Compound  Symmetry  lab value  Method  Volume per atom [Å³ per atom]
GaNb4S8  No. 216  volume 19.14 Å³/atom (293 K, diffraction)  optB86b-vdW  19.1
K2Sn2S5  C2/c  -  AM05  27.1
Tl4Nb2S11  No. 2  volume 25.44 Å³/atom (diffraction)  PBE  28.4
IrSn2  No. 225  volume 21.22 Å³/atom (diffraction)  HSE06+D3  20.5
SbAs  No. 160  SbAs (R-3m): volume 25.35 Å³/atom (diffraction)  HSE06  26.2
1T-TiSe2  P-3m1  volume 21.80 Å³/atom (diffraction)  LAK  24.1
trigonal CsNO3  -  volume 18.00 Å³/atom (diffraction)  revPBE+D3  19.3
filled skutterudite CaFe4Sb12  -  -  rev-vdW-DF2  22.6
FeB-type ZrSi  -  volume 17.41 Å³/atom (diffraction)  PBEsol  17.3
kesterite-type Cu2ZnGeS4  -  -  r2SCAN+D3  18.2
beta-FeSi2  -  volume 12.54 Å³/atom (diffraction)  BEEF-vdW  12.4
C15 Laves phase CeIr2  -  -  vdW-DF2  20.2